Simulation summary

With PBE, we obtain for BaAl2P2 [P63/mmc] an a of 3.982 Å, a cell length c of 17.94 Å, a density of 3.413 g/cm^3, an average nearest-neighbour interatomic distance of 2.628 Å and a smallest interatomic separation of 2.480 Å.
Calculations on CdCr2S4 thiospinel with PBEsol yield an a of 10.16 Å. When CdCr2S4 (Fd-3m) is measured, a = 10.247 Å (cubic spinel, 300 K, X-ray diffraction).
With PBE, we obtain for the point defect Sn(Al) (site 2 of 3) in Ga3Al3As5Sb [P3m1, No. 156] (1 in every 12 substituted) an a of 4.142 Å, a cell length c of 20.29 Å, a ⟨dNN⟩ (dopant site, 4-fold coordination) of 2.679 Å and a ΔV/V (per-atom volumes) of 1.484 %.
Calculations on Na2CuTiS4 [P-6m2, No. 187] with PBEsol yield an a of 8.000 Å and a cell length c of 11.74 Å.
Calculations on ordered Mg0.5Zn0.5Te [Pmn21, No. 31] with PBE yield an a of 4.470 Å, a b-axis lattice constant of 7.814 Å and a cell length c of 7.320 Å.
Calculations on Br substituting for Te in ZrTe2 [P-3m1] (under -0.75% of biaxial strain in the (0001) plane, 25% Br) with PBE+D3(BJ) yield an a of 3.846 Å, a cell length c of 6.615 Å, a ⟨dNN⟩ (dopant site, 3-fold coordination) of 2.809 Å and a ΔV/V (per-atom volumes) of 0.757 %.
Calculations on the point defect P(As) (site 2 of 4) in ordered Ga0.6Al0.4As0.8Sb0.2 [Cm, No. 8] (1 in every 12 substituted) with PBEsol yield an a of 7.050 Å, a b-axis lattice constant of 4.069 Å, a cell length c of 16.82 Å, a ⟨dNN⟩ (dopant site, 4-fold coordination) of 2.402 Å and a ΔV/V (per-atom volumes) of -0.794 %.
Calculations on CoAg [P-6m2, No. 187] with PBE yield an a of 2.714 Å, a cell length c of 4.587 Å, a density of 9.466 g/cm^3, an average nearest-neighbour interatomic distance of 2.714 Å and a smallest interatomic separation of 2.714 Å.
With PBEsol, we obtain for MnAs [Pnma, No. 62] an a of 5.409 Å, a b-axis lattice constant of 3.374 Å, a cell length c of 5.970 Å, a density of 7.915 g/cm^3, an average nearest-neighbour interatomic distance of 2.335 Å and a smallest interatomic separation of 2.335 Å. In experiments on MnAs (P63/mmc), the density is 6.17 g/cm³ (powder, 293 K).
With r2SCAN+D3(BJ), we obtain for HfSSe [C2/m, No. 12] an a of 13.61 Å, a b-axis lattice constant of 3.682 Å, a cell length c of 6.370 Å, a density of 6.760 g/cm^3, an average nearest-neighbour interatomic distance of 2.572 Å and an average distance from Se to its 3 nearest neighbors of 2.666 Å.
With PBE, we obtain for B substituting for Si in diamond cubic Si [Fd-3m] (1 in 54) an a of 5.441 Å, a ⟨dNN⟩ (dopant site, 4-fold coordination) of 2.097 Å and a ΔV/V (per-atom volumes) of -1.669 %.
With PBEsol, we obtain for ordered Ga0.5Al0.5N [P3m1, No. 156] (biaxially strained by -2% in the (0001) plane) an a of 3.083 Å and a cell length c of 5.154 Å.
Calculations on Cs2NaScI6 [Fm-3m, No. 225] with PBEsol yield an a of 11.85 Å, a density of 4.367 g/cm^3, an average nearest-neighbour interatomic distance of 3.142 Å and a smallest interatomic separation of 2.851 Å. Experimentally, it has a = 11.917 Å (single crystal, 298 K, single-crystal X-ray diffraction).
Calculations on MgCu2TiO4 [C2/m] with PBE yield an a of 11.61 Å, a b-axis lattice constant of 3.059 Å, a cell length c of 5.329 Å, a density of 4.682 g/cm^3, an average nearest-neighbour interatomic distance of 1.887 Å and a β (conventional cell) of 99.22 deg.
Calculations on a (100)-oriented film of CoNiCu (~12 Å thick ({0001} of the parent hexagonal lattice)) with PBEsol yield an a of 2.450 Å, a b-axis lattice constant of 4.302 Å, an average nearest-neighbour interatomic distance of 2.427 Å and a thickness d from the bottommost to the topmost atom of 10.18 Å.
Calculations on the point defect Cd(Ga) in TlGaTe2 [I4/mcm, No. 140] (1 in every 8 substituted) with r2SCAN yield an a of 8.495 Å, a cell length c of 6.986 Å, a ⟨dNN⟩ (dopant site, 4-fold coordination) of 2.849 Å and a ΔV/V (per-atom volumes) of -0.789 %.
Calculations on BaCuGaP2 [I-4m2, No. 119] with PBEsol yield an a of 3.904 Å and a cell length c of 13.06 Å.
Calculations on Ge6SiC [P3m1, No. 156] with PBEsol yield an a of 3.803 Å and a cell length c of 12.56 Å.
With PBE, we obtain for ordered Ba0.5Sr0.5HfO3 [I-42m, No. 121] an a of 5.869 Å, a cell length c of 8.400 Å, a density of 7.782 g/cm^3, an average nearest-neighbour interatomic distance of 2.228 Å and a smallest interatomic separation of 2.100 Å.
Calculations on alpha-Sn [Fd-3m, No. 227] with PBE yield an a of 6.655 Å, a density of 5.350 g/cm^3, an average nearest-neighbour interatomic distance of 2.882 Å and an average distance from Sn to its 4 nearest neighbors of 2.882 Å. In experiments on it, a = 6.489 Å (α (gray tin, diamond cubic), 298 K) and the density is 5.75 g/cm³ (gray tin).
With PBE+D3(BJ), we obtain for GeAsSe [Pnna, No. 52] an a of 5.113 Å, a b-axis lattice constant of 10.19 Å, a cell length c of 11.48 Å, a density of 5.030 g/cm^3, an average nearest-neighbour interatomic distance of 2.415 Å and an average spacing between adjacent layers of 5.739 Å. Measurements on it find a = 5.062, b = 10.117, c = 11.687 Å (diffraction, on the paper's own axes) and a density of 5.03 g/cm³ (X-ray density, X-ray diffraction).
Calculations on Nb substituting for W in TaW2 [Fmmm] (under -1.2% of biaxial strain in the (001) plane ({110} on the underlying cubic axes), 4.17% Nb) with PBE yield an a of 3.177 Å, a b-axis lattice constant of 4.519 Å, a cell length c of 13.82 Å, a ⟨dNN⟩ (dopant site, 14-fold coordination) of 2.968 Å and a ΔV/V (per-atom volumes) of 0.270 %.
With PBE+D3(BJ), we obtain for Nb substituting for Ta in TaMoS4 [P-6m2] (1 in 4) an a of 3.226 Å, a cell length c of 12.00 Å, a ⟨dNN⟩ (dopant site, 6-fold coordination) of 2.454 Å and a ΔV/V (per-atom volumes) of -0.130 %.
Calculations on ordered GaP0.4As0.4Sb0.2 [Imm2, No. 44] with PBEsol yield an a of 4.004 Å, a b-axis lattice constant of 4.004 Å, a cell length c of 28.28 Å, a density of 4.997 g/cm^3, an average nearest-neighbour interatomic distance of 2.433 Å and a smallest interatomic separation of 2.392 Å.